First-principles data

HSE06 predicts that Ba2ScNbO6 (space group P4/mmm) (+3% uniaxial strain along [110], other dimensions held) has a theoretical band gap E_g of 1.7 eV.
optB88-vdW predicts that CuAl2B6 (space group C2/m) (biaxial ε_∥ = -3.6%, (001) plane) has a theoretical band gap E_g of 0.0 eV.
PET-OMat-S (machine-learned potential) gives Pb4CdSe5 (space group I4/mmm) a G_H of 21.81 GPa, a Young's modulus (Voigt–Reuss–Hill average) of 55.69 GPa, a second-order elastic constant C11 of 69.93 GPa, a second-order elastic constant C12 of 40.60 GPa, a second-order elastic constant C13 of 13.14 GPa and a second-order elastic constant C33 of 100.9 GPa.
r²SCAN gives L10 NiFe (space group P4/mmm) a mean density of states in a window of roughly ±0.2 eV centred on E_F of 0.602 states/eV per atom, an average band velocity magnitude at E_F of 5.311 10⁵ m/s, a spin polarization near E_F of -56.28 % and a highest spin moment of any atom of 2.910 Bohr magnetons. When Fe0.5Ni0.5 (alloy, Fm-3m) is measured, the ordered moment is 2.54 μB (single crystal, for Fe, 300 K, disordered, neutron scattering).
r2SCAN+D3(BJ) gives GaInN2 (space group P3m1) (at 0.5 GPa) a mean atomic volume of 13 Å^3/atom.
SevenNet-0 (machine-learned potential) predicts that rock-salt rubidium iodide has a mean atomic volume of 52 Å^3/atom. In the lab, it shows a volume of 49.21 Å³/atom (diffraction).
PBEsol gives FePtNi (space group P3m1) a mean density of states in a window of roughly ±0.2 eV centred on E_F of 0.841 states/eV per atom, an average band velocity magnitude at E_F of 4.113 10⁵ m/s, a spin polarization near E_F of -57.75 % and a highest spin moment of any atom of 2.806 Bohr magnetons.
PBE gives LiPbI3 (space group Pm-3m) a bulk elastic modulus of 15 GPa.